DFT results

Calculations on ordered W0.5Mo0.5Se0.75Te1.25 (space group No. 156) ((0001)-plane biaxial strain: -4.5%) with optB88-vdW yield an electron effective mass of 0.45 m0.
In experiments on In0.6Al0.4P (alloy, P63mc), the band gap is 2.23 eV (nanostructure, 300 K, photoluminescence). Calculations on ordered In0.6Al0.4P (space group No. 160) ((11-20)-plane biaxial strain: -3%) with PBEsol yield a theoretical band-gap energy of 0.60 eV.
With MS-B86bl, we obtain for As1 Co1 Pt1 (space group No. 216) (lattice fixed to that of CoNiAs) a net magnetic moment μ of 0.11 μB per atom.
Calculations on Cu1 Nb1 Pd6 (space group No. 38) ((010)-plane biaxial strain: +3%) with HSE06 yield a theoretical band-gap energy of 0.00 eV.
Calculations on Hf1 Nb1 Pb2 Se6 (space group No. 123) with r²SCAN yield a volumetric mass density of 7.179 g/cm^3, a mean nearest-neighbour (NN) spacing of 2.753 Å, an a of 5.112 Å, a lattice parameter c of 10.26 Å and a mean bond length between the Pb site and its 12 nearest neighbours of 3.620 Å.
Calculations on Ba2La2O5 (space group P21/c) (-0.75% biaxial strain in the (001) plane) with PET-OMat-S (machine-learned potential) yield a V/N of 18.5 A^3/atom.
With r²SCAN, we obtain for wurtzite indium nitride ((0001)-plane biaxial strain: +1.5%) a perpendicular strain ε_⊥ along the (0001) normal of -1.204 %.
Calculations on MoNi3 (space group P63/mmc) with RPA@r2SCAN yield a formation energy of 0.01 eV atom⁻¹.
Calculations on As1 S3 Sc3 (space group No. 8) with MACE-MPA-0 (machine-learned potential) (remark: without LO-TO splitting) yield a top zone-centre optical mode of 374 cm⁻¹.
Calculations on BaCu2Bi4 (space group Cmmm) (-0.8% biaxial strain in the (010) plane) with r2SCAN+D3(BJ) yield a V/N of 27.7 A^3/atom.
With rSCAN, we obtain for Ba4 Cd1 O5 (space group No. 87) (lattice fixed to that of Ba4SrO5) (remark: doubtful) a harmonic mean of the directional hole effective masses of 1.124 m0.
With vdW-DF-cx, we obtain for Sb4SSe3Te2 (space group R3m) (remark: doubtful: it includes the strain energy of another functional's geometry) a formation energy of -0.23 eV atom⁻¹.
As measured, HgS (F-43m) has a volume of 25.05 Å³/atom (diffraction). Calculations on NaCl-type mercury sulfide with LDA yield a V/N of 19.9 A^3/atom.
With MVS, we obtain for Ge3 S2 Te4 (space group No. 156) ((0001)-plane biaxial strain: -0.5%) a density of states within about 0.2 eV of the Fermi energy of 0.497 states/eV per atom.
Calculations on Mn2 Ti7 (space group No. 12) ((001)-plane biaxial strain: +1.6%) with OFR2 yield a V/N of 15.5 A^3/atom.
With MACE-MPA-0 (machine-learned potential), we obtain for As4 Hg1 In4 Te1 (space group No. 160) a V/N of 31.1 A^3/atom.
With r²SCAN, we obtain for Al2 O9 Sr3 Ti1 (space group No. 164) (+2% [0001] uniaxial strain) a theoretical band-gap energy of 0.00 eV.
With r²SCAN, we obtain for B19 MoPt (-0.5% [100] uniaxial strain) a V/N of 15.1 A^3/atom.
Calculations on Ba3 O1 P2 Zn1 (space group No. 123) with r²SCAN yield an electron effective mass of 0.49 m0.
With SevenNet-l3i5 (machine-learned potential), we obtain for HgGaSbTe (space group R3m) a formation energy of -0.17 eV atom⁻¹.
With PET-OMAD-S (machine-learned potential), we obtain for Al1 C2 Pb1 Sc4 (space group No. 187) an arithmetic mean of the Voigt and Reuss shear moduli of 48.04 GPa, a VRH Young's modulus of 119.9 GPa, a C11 of 162.6 GPa, a C12 of 52.43 GPa, a C13 of 34.50 GPa and a C33 of 147.9 GPa.
With r²SCAN, we obtain for TiCuAgF8 (space group P3m1) (at 12 GPa) a ΔV/V of -9.539 %.
With HSE12s, we obtain for ordered Mg0.5Cd0.5MnTe2 (space group No. 160) (remark: not the ground state) a theoretical band-gap energy of 1.98 eV.
Calculations on Al4 Co3 Fe1 (space group No. 123) with r²SCAN yield a density of states within about 0.2 eV of the Fermi energy of 0.388 states/eV per atom, an electron spin polarization in an energy window around E_F of -44.04 % and a largest single-site spin moment (m_max) of 0.556 μB.